First-principles data

Ru3Ga2B2 (space group Cmmm) / DFT-r2SCAN / volume: 11 Å³/atom
CdI2-type vanadium ditelluride, ferromagnetic configuration / r2SCAN+D3(BJ) / volume: 25 Å³/atom [experiment: VTe2 (C2/m): volume 24.47 Å³/atom (diffraction)]